DFT results

rhombohedral InAl7As5Bi3 in R3m was studied in HSE06 hybrid DFT, where its calculated energy band gap equals 0.43 eV.
rhombohedral AlB4P5 in R3m was studied in HSE06 hybrid DFT (remark: doubtful), where its calculated energy band gap equals 0.36 eV.
monoclinic Mg4GeSe2S3 in Cm was studied in HSE06 hybrid DFT, where its calculated energy band gap equals 1.50 eV.
tetragonal tungsten trioxide in P-42_1m ((001)-plane biaxial strain: -1.5%) was studied in DFT (PBEsol) (remark: doubtful: the cell's symmetry or starting geometry may have kept it from a lower structure), where its calculated energy band gap equals 0.57 eV. When unstrained WO3 (P21/c) is measured, the band gap is 2.75 eV (crystalline).
Within SOGGA11, monoclinic zirconium trisulfide in P2_1/m ((001)-plane biaxial strain: -2.4%) is found to have a calculated energy band gap of 0.82 eV. In the lab, unstrained ZrS3 (P21/m) shows an optical gap of 2.0 eV (rounded literature value).
monoclinic bismuth stannate in C2/m was studied in DFT (PBEsol), where its calculated energy band gap equals 1.59 eV. Experimentally, Bi2Sn2O7 (phase not stated) has an optical gap of 2.75 eV (Tauc plot, hydrothermal powder, UV-vis diffuse reflectance).
monoclinic calcium hexafluorotitanate in C2/m was studied in DSH, where its calculated energy band gap equals 11.72 eV.
Ga2SbS4 in I4/m (+2.4% biaxial strain in the (001) plane) was studied in HSE06 hybrid DFT (remark: doubtful: a missing or small moment may come from starting with too little spin, or none), where its calculated energy band gap equals 0.00 eV.
Within HSE06 hybrid DFT, Be2HgZnS4 in Cm is found to have a calculated energy band gap of 2.83 eV.
Within DFT-LDA, Ti2CuPd5 in I4/mmm (-3.6% biaxial strain in the (001) plane, other dimensions held) is found to have a calculated energy band gap of 0.00 eV.
Within HSE06 hybrid DFT, AuPd4 in I4/mmm is found to have a calculated energy band gap of 0.00 eV.
triclinic InPO2S2 in P1 was studied in DFT (PBEsol), where its calculated energy band gap equals 2.17 eV.
Within r2SCAN+SOC, Cs2K2Cu3Ag in Pmm2 is found to have a calculated energy band gap of 0.00 eV.
Within QSGW, rhombohedral ZnPbF6 in R-3 (+3% axial strain in the [1-100] direction) is found to have a calculated energy band gap of 7.66 eV.
SrCaNi2Zn in Imm2 was studied in DFT (PBEsol), where its calculated energy band gap equals 0.00 eV.
epsilon-cobalt monosilicide (uniaxial [111] strain of +3%, laterally clamped) was studied in DFT (PBEsol), where its calculated energy band gap equals 0.00 eV.
monoclinic ordered In0.75Ga0.25Te0.5Se0.25S0.25 in Cm (shear strain of +2.25% between the [001] and [010] directions) was studied in DD-RSH-CAM, where its calculated energy band gap equals 1.49 eV.
rhombohedral magnesium hexafluorozirconate in R-3 was studied in revPBE0+SOC, where its calculated energy band gap equals 9.95 eV.
cubic cobalt aluminide in P2_13 was studied in r2SCAN+SOC (remark: doubtful: the gap is so narrow that the bands may be crossed or inverted), where its calculated energy band gap equals 0.02 eV. In experiments on CoAl (Pm-3m), the band gap is 0 eV (metallic, no gap).
MgCa2F6 in P-31m (+1.5% uniaxial strain along [0001]) was studied in DFT-LDA, where its calculated energy band gap equals 6.86 eV.
Within r2SCAN+SOC, TiSi in P21/m is found to have a calculated energy band gap of 0.00 eV. Experiment gives TiSi (Pnma) a band gap of 0 eV (metallic, no gap).
Within RS-DDH, trigonal TiSi2C3 in P3m1 ((10-10) plane strained biaxially by +1%, remaining dimensions unchanged) is found to have a calculated energy band gap of 1.68 eV.
Within r2SCAN+rVV10, tetragonal Hf2Zr2VMoNi2 in I4mm is found to have a calculated energy band gap of 0.00 eV.
trigonal Ga2Al4P3As3 in P3m1 was studied in PBEsol+D3(BJ), where its calculated energy band gap equals 1.09 eV.
Within DFT-LDA, tetragonal Li2CdI4 in P-42m ((001)-plane biaxial strain: +1.2%) is found to have a calculated energy band gap of 2.33 eV.
Within rMS-RPBEl, MnGa4 in Im-3m (at 4 GPa) is found to have a calculated energy band gap of 0.00 eV. Experimentally, MnGa4 (Im-3m) at ambient pressure has a band gap of 0 eV (a metal, no gap).
SrThBr6 in R-3 was studied in HSE06 hybrid DFT, where its calculated energy band gap equals 5.46 eV.
tetragonal Al2GeTe in I-42d (shear strain of +0.75% between the [100] and [001] directions) was studied in B3LYP+SOC, where its calculated energy band gap equals 2.08 eV.
Within HSE06 hybrid DFT, trigonal WVSi2C4 in P3m1 is found to have a calculated energy band gap of 0.00 eV.
Within r2SCAN meta-GGA, AgAlSe2 in P42/m is found to have a calculated energy band gap of 2.84 eV. As measured, AgAlSe2 (chalcopyrite, I-42d) has a band gap of 2.55 eV.
monoclinic Ga2Al4N3As3 in Cm (uniaxial [100] strain of +1.6%, laterally clamped) was studied in DFT (PBEsol), where its calculated energy band gap equals 0.00 eV.
Within DFT (PBEsol), K2PbGeBr6 in R3 (at 3 GPa) is found to have a calculated energy band gap of 1.80 eV.